| compound | space group | case | method | remark | result | measured |
|---|---|---|---|---|---|---|
| In4TeSe2S | #156 | - | GW (G₀W₀@PBE) | - | computed smallest direct gap 0.799 eV | - |
| Zr3VO8 | Pm-3m | at 8 GPa | HSE06 | - | magnetic moment 0.1 μB per atom | - |
| KCrVO5 | #31 | - | PBE+U | - | volume 15 Å³ per atom | - |
| Ge5C3 | #156 | - | PET-OMat-S (machine-learned potential) | - | elastic constant C11 222.4 GPa; elastic constant C12 69.15 GPa; elastic constant C13 12.76 GPa; elastic constant C33 81.81 GPa; elastic constant C44 -10.94 GPa | - |
| K | Im-3m | at 1 GPa | AM05 | - | volume 57 Å³ per atom | K (Im-3m) at ambient pressure: volume 75.62 Å³/atom (diffraction) |
| Cd2HgTe3 | #21 | ε_biax = +1% in the (001) plane | PBE | - | energy relative to the unstrained cell 0.702 meV/atom; mean in-plane stress, positive in tension 0.343 GPa | - |
| GaBP2 | #115 | pressurized to 1.5 GPa | r2SCAN | without LO-TO splitting | highest zone-center phonon 690 cm⁻¹ | - |
| chalcopyrite MgSiP2 | - | +1.6% axial strain in the [001] direction | PBEsol | doubtful | static dielectric constant 11 | - |
| Cs2HgO2 | #139 | - | PBEsol | - | computed smallest direct gap 2.084 eV | - |
| HfSiS | #129 | with the lattice vectors of HfSiSe | PBE+D3(BJ) | - | lowest optical phonon at the zone centre (negative if imaginary) 93.63 cm⁻¹ | - |
| Cu3AuCl4 | #139 | - | PBE | doubtful | density of states within about 0.2 eV of the Fermi level 0.216 states/eV per atom | - |
| Co10NiCu | #156 | ε_biax = +0.8% in the (0001) plane | PBE | doubtful | density of states within about 0.4 eV of the Fermi level 0.948 states/eV per atom; spin polarisation near the Fermi level -62.05 %; energy relative to the unstrained cell 1.562 meV/atom | - |
| B2 FeCo | #221 | - | PBE | - | elastic Debye temperature 491.0 K | - |
| RuFe2Pt | #123 | with the lattice vectors of RuFe2Ni | PBE | - | density of states within about 0.2 eV of the Fermi level 1.485 states/eV per atom; spin polarisation near the Fermi level -33.01 %; largest spin moment on one atom 2.407 μB | - |
| ZrTiGe2 | Pmmn | - | PBEsol | - | longest distance from Ge to its first shell of neighbours 2.908 Å | - |
| Mg2SnGeO6 | #146 | - | r²SCAN+rVV10 | - | computed smallest direct gap 3.752 eV | - |
| Pt2CuAl6 | #139 | (001) plane strained biaxially by +1.5%, remaining dimensions unchanged | MACE-MPA-0 (machine-learned potential) | - | energy relative to the unstrained cell 5.354 meV/atom; mean in-plane stress, positive in tension 3.255 GPa | - |
| Sn2SeTe | R-3m | +4.5% shear strain between [1-100] and [0001] | PBE | - | mean distance to the nearest neighbour 3.014 Å; shortest distance from Te to its first shell of neighbours 3.127 Å; longest distance from Te to its first shell of neighbours 3.215 Å | - |
| IrSi | #198 | - | PBEsol | - | volume 13 Å³ per atom | IrSi (Pnma): volume 13.99 Å³/atom (diffraction) |
| TaVC2 | #187 | +1% axial strain in the [0001] direction | MS2 | - | computed band gap 0.0 eV | - |
| MgAg | #63 | - | TPSS | - | density of states within about 0.2 eV of the Fermi level 0.302 states/eV per atom; mean Fermi velocity 11.63 10⁵ m/s | - |
| Sn2Se3Te | - | 2D sheet | rSCAN | doubtful: it includes the strain energy of another functional's geometry | formation energy -0.3 eV per atom | - |
| rocksalt HfC | - | ε_biax = -1.6% in the (001) plane | r2SCAN | - | density of states within about 0.2 eV of the Fermi level 0.130 states/eV per atom | - |
| Co2NiCu2 | P3m1 | +0.75% uniaxial strain along [0001] | PBEsol | - | lattice constant a 2.469 Å; lattice constant c 20.45 Å; density 9.345 g/cm³; mean distance to the nearest neighbour 2.444 Å; shortest distance from Ni to its first shell of neighbours 2.426 Å; longest distance from Ni to its first shell of neighbours 2.482 Å | - |